At the GW (G0W0 from PBEsol) level, ZrC in F-43m (on the lattice of SnC) shows a calculated band gap of 0.51 eV.
According to HSE06@PBE, rhombohedral GeSi₂N₄ in R3m (at 8 GPa) has a calculated smallest direct gap of 4.111 eV.
According to PBEsol, rocksalt sodium chloride (-1% uniaxial strain along [001]) has a density of 2.232 g/cm³, a mean distance to the nearest neighbour of 2.769 Å, a shortest distance from Cl to its first shell of neighbours of 2.769 Å, a longest distance from Cl to its first shell of neighbours of 2.802 Å and a mean transverse strain of 0.170 %. Experiment gives unstrained NaCl (Fm-3m) a density of 2.165 g/cm³ (printed as relative density).
According to SevenNet-l3i5 (machine-learned potential), orthorhombic ordered Hf₁.₅Zr₀.₅N in Amm2 (-0.75% biaxial strain in the (100) plane) has a volume of 15.6 Å³/atom.
At the vdW-DF2 level, L10 FePt in P4/mmm shows a net moment of 1.65 μB/atom. When it is measured, the net moment is 1.7 μB/atom.
According to PET-OMat-S (machine-learned potential), rhombohedral titanium niobium tantalum carbide (Ti₂NbTa₂C₅) in R3m (-2% uniaxial strain along [1-100]) has a volume of 10.8 Å³/atom.
According to PBE+U, triclinic Mn₆SbCoO₁₂ in P1 has an energy of formation of -1.83 eV/atom.
At the LDA level, tetragonal hafnium zirconium niobium oxide (HfZrNb₂O₈) in P4̄m2 (-1.5% biaxial strain in the (001) plane) (remark: doubtful) shows a density of states within about 0.4 eV of the Fermi level of 0.524 states/eV per atom.